Crystal & Space group & Case & measured & Theory & Result \\
\hline
cubic antiperovskite Ca3GeO & Pm-3m & - & volume = 21.14 Å³/atom (diffraction) & hybrid DFT (HSE06) & mean atomic volume 21.0 Å^3/atom \\
ordered Mg0.5Zn0.5Se & P-421m, no. 113 & superlattice with a 2 + 2 repeat & - & hybrid DFT (HSE06) & computed energy gap 3.06 eV \\
ordered Sn0.5Ge0.5Se2 & P2221, no. 17 & superlattice with a 2 + 2 repeat & - & MACE-MPA-0+D3(BJ) (machine-learned potential) & bulk modulus B 24 GPa \\
ordered Ta0.5Nb0.5Al3 & P4/mmm, no. 123 & superlattice with a 1 + 1 repeat & - & DFT (r2SCAN) & mean atomic volume 15.7 Å^3/atom \\
Ca2Pt2Zn & Immm & - & - & DFT-PBEsol & heat of formation -0.84 eV per atom \\
NaLiPbGeCl6 & R3, no. 146 & - & - & DFT (r2SCAN) & heat of formation -1.48 eV per atom \\
MoWB4 & R-3m & 2 + 2 superlattice & - & DFT (r2SCAN) & density of electronic states g(E) within roughly 0.4 eV on either side of the Fermi level 0.275 states/eV per atom \\
Pt2Cu3Ag3 & R-3m, no. 166 & superlattice with a 1 + 1 repeat & - & DFT-PBEsol & heat of formation 0.04 eV per atom \\